DFT results

Calculations on TmZn in Pm-3m with revPBE yield a bulk modulus of 62 GPa. As measured, it has a bulk modulus of 70.7 GPa (300 K).

With PBE+U, we obtain for BaMnO3 in P63mc, hexagonal a static dielectric constant of 22.1.